[rVV10] Heusler Pd₂HfAl (space group Fm3̄m, #225): volume per atom = 16.9 Å3/atom
[optB86b-vdW] GaSb: shear modulus of a randomly oriented polycrystal = 29.3 GPa, aggregate Young's modulus = 72.9 GPa, aggregate Poisson's ratio = 0.245, elastic modulus C11 = 74.8 GPa, elastic modulus C12 = 34.1 GPa, elastic modulus C13 = 34.1 GPa; vs experiment: shear modulus 35.4 GPa (zincblende, isotropic polycrystal average), Young's modulus 88 GPa (zincblende, isotropic polycrystal average), Poisson's ratio 0.3 (sphalerite), C11 88 GPa, C12 40.3 GPa (at 298 K, from ultrasonic wave velocities)
[GGA-PBEsol] trirutile-type NiTa₂O₆: length of lattice vector a = 4.727 Å, c lattice constant = 8.998 Å; vs experiment: a = 4.7, c = 9.1 Å (trirutile)
[HSE] CsCl-type CsI (space group Pm-3m) (remark: without LO-TO splitting): highest-frequency Γ mode without LO–TO splitting = 48 1/cm; vs experiment: highest zone-centre phonon 63.7 cm⁻¹ (give or take 1.7)
[rVV10] Ba2YCu3O7 (space group Pmmm): longitudinal sound speed cl = 5.57 km/s, transverse sound velocity vt = 2.99 km/s, Debye characteristic temperature = 412 K; vs experiment: longitudinal speed of sound 4.2 km/s (ceramic, 300 K), transverse speed of sound 2.6 km/s (ceramic, 300 K), Debye temperature 430 K (approximate value)
[r2SCAN+D3] RbBO2 (space group R-3c): length of lattice vector a = 13.160 Å, c lattice constant = 7.568 Å; vs experiment: a = 13.157, c = 7.743 Å (293 K)
[optB88-vdW] Rh2FeSn (space group I4/mmm): net spin moment = 0.97 μB per atom; vs experiment: saturation moment per atom 0.925 μB
[r2SCAN+D3] L12 FeNi3 (space group Pm-3m): net spin moment = 1.32 μB per atom; vs experiment: saturation moment per atom 1.2 μB (Cu3Au type, ordered, approximate)
[revPBE] CaFeSi₂O₆ (space group C2/c, #15): elastic modulus C33 = 141 GPa, elastic modulus C44 = 48.5 GPa, elastic modulus C66 = 53.0 GPa
[r2SCAN, corrected for spin-orbit coupling] Ag₇PbP₃S₁₂ (space group P2₁/c, #14): formation energy = -0.30 eV per atom
[GGA-PBEsol] full-Heusler Ru₂MnSi: volume per atom = 12.5 Å3/atom
[an optimally tuned hybrid with spin-orbit coupling] orthorhombic PdS₂, geometry optimized with r2SCAN: theoretical band gap = 1.12 eV; vs experiment: band gap 0.8 eV (powder, upper end of quoted experimental range 0.7-0.8 eV)
[optB88-vdW] Ni₂NbAl (space group Fm3̄m, #225): length of lattice vector a = 5.990 Å; vs experiment: a = 5.976 Å (experimental value quoted from da Rocha et al.)
[r2SCAN+rVV10] frankdicksonite (BaF₂): crystal cohesive energy = 5.56 eV per atom; vs experiment: cohesive energy 366.7 kcal/mol
[vdW-DF3-opt2] CdMoTeO₆ (space group P4̄2₁m, #113): length of lattice vector a = 5.287 Å, c lattice constant = 9.017 Å; vs experiment: a = 5.284, c = 9.059 Å (powder X-ray diffraction)
[r2SCAN+D3] rock-salt VO (space group Fm-3m): volume per atom = 9.6 Å3/atom; vs experiment: volume 8.74 Å³/atom (diffraction)